DFT results

Compound; Space group; System; Functional; Calculated lowest direct bandgap [eV]; Hole effective mass (harmonic mean over directions) [m0]; lab value
Se; C222₁; under uniaxial strain of -3% in the [010] direction; HSE06+D3(BJ); 2.077; 0.808; "unstrained Se (P3221): smallest direct gap = 1.95 eV (at an unstated temperature); unstrained Se (trigonal, P3121): hole mass = 1.4 m_e (density-of-states)"